| Formula | Symmetry | System | Theory | Remark | Result | measured |
|---|---|---|---|---|---|---|
| Na2ZrSiO5 | P21/c | - | r2SCAN | - | net magnetic moment μ 0.00 μ_B/atom | - |
| nickel boride NiB | Cmcm | - | r2SCAN | - | E_f -0.24 eV/atom | formation enthalpy = -46.4 kJ/mol (orthorhombic, 298 K) |
| BaSrHfSnO6 | F-43m | - | HSE06 | - | net magnetic moment μ 0.00 μ_B/atom | - |
| Sc3SbTe2(100) slab | Cmcm | - | r²SCAN+rVV10 | - | work function Φ 3.48 eV | - |
| actinium indium telluride Ac4InTe3 | Cmmm | - | r2SCAN | - | bulk modulus K 46 GPa | - |
| barium lanthanum selenide BaLa3Se4 | P63/mmc | - | r²SCAN+rVV10 | - | cell volume per atom 29.7 Å3/atom | - |
| MgSb4Se7 | P-3m1 | - | a fit to the RPA's screening (on r²SCAN's bands) | - | inverse screening length μ 1.19 Å⁻¹ | - |
| praseodymium beryllium nitride PrBeN | Cmcm | - | r2SCAN | - | cell volume per atom 15.8 Å3/atom | - |
| HfZr2Rh3 intermetallic | Cmcm | (311) surface | r²SCAN+rVV10 | - | work function Φ 4.17 eV | - |
| magnesium titanium oxide Mg2Ti3O8 | P63mc | interstitial zinc atom | r²SCAN, against HSE06's band edges | - | depth of the defect's deepest level from the nearer band edge 0.73 eV | - |
| Heusler LuCu2In | - | no spin | r2SCAN | - | theoretical energy band gap 0.00 eV | - |
| Zn2OS | I-42d | - | r²SCAN+rVV10 | - | net magnetic moment μ 0.00 μ_B/atom | - |
| scandium vanadium oxide Sc2V4O9 | C2/c | - | r²SCAN+U | - | maximum local magnetic moment 1.52 μ_B; saturation magnetisation μ_0M_s 0.00 T; energy of the lowest non-ferromagnetic order relative to the ferromagnetic state -14.6 meV per magnetic atom | - |
| Sm2Ta3O8S2 | Pnnm | - | r2SCAN | - | theoretical density 8.05 g cm⁻³; formation energy ΔE_cp relative to the most competing phases -6 meV/atom | - |
| Ag2CuSbO4 | P1 | - | r2SCAN | - | theoretical density 6.65 g cm⁻³; formation energy ΔE_cp relative to the most competing phases 240 meV/atom; energy of cohesion 3.59 eV/atom | - |
| Na3Zn2SbO6 | C2/m | - | r2SCAN | - | cell volume per atom 11.1 Å3/atom | - |
| Ga2Te5 | I4/m | - | DD-RSH-CAM with spin-orbit coupling | - | theoretical energy band gap 1.48 eV | Ga2Te5 (I4/m): smallest direct gap = 1.36 eV (film, optical absorption corrected for scattering) |
| AgZnGaS3 | Cm | (20-1) surface | r2SCAN | - | surface energy σ 0.51 J m-2 | - |
| zirconium copper arsenide Zr4Cu3As8 | P-4m2 | - | r2SCAN | - | E_f -0.73 eV/atom | - |
| Al16SnSi7Se8 | I-4 | - | r²SCANh | - | theoretical E_g (with SOC) 1.65 eV; theoretical density 3.01 g cm⁻³; formation energy ΔE_cp relative to the most competing phases 80 meV/atom | - |
| ScPd6Si4 | P-6m2 | - | LDA | - | cell volume per atom 14.4 Å3/atom | - |
| Pt3Si | Pnma | (010) surface | PBEsol | - | work function Φ 5.33 eV | - |
| SrBiFeTiO6(11-20) slab | R3 | - | r²SCAN+U | - | adsorption energy of atomic hydrogen on a surface anion -1.55 eV | - |
| sphalerite-type ZnPo | - | - | B3LYP | - | theoretical energy band gap 0.40 eV | - |
| lutetium indium oxide LuInO3 | P63cm | - | a search for hops corrected in HSE06 (with a learned potential, which alone relaxed some or all structures) | - | HSE06 migration barrier of interstitial H along the lowest-energy path 0.603 eV | - |
| BaSr2I6 | C2/c | - | HSE06 | - | theoretical min. direct gap 4.98 eV; theoretical E_g (with SOC) 4.71 eV | - |
| NaSiP(0001) slab | P63mc | - | r²SCAN+rVV10 | may be polar | surface energy σ 1.09 J m-2 | - |
| bismuth indium telluride BiInTe | P-3m1 | - | r²SCAN+rVV10 | - | cell volume per atom 36.4 Å3/atom | - |
| TaAl2 intermetallic | Pnma | (210) surface | r2SCAN | - | work function Φ 4.52 eV | - |
| SrGaSnH | P3m1 | - | r²SCAN+rVV10 | - | elastic shear modulus 36 GPa; Young modulus 86 GPa | - |
| platinum silver hydride Pt2AgH2 | I4/mmm | - | r2SCAN | - | cell volume per atom 11.0 Å3/atom | - |
| scandium vanadium copper germanide Sc4V23CuGe24 | C2 | (110) surface | r2SCAN | - | surface energy σ 1.76 J m-2 | - |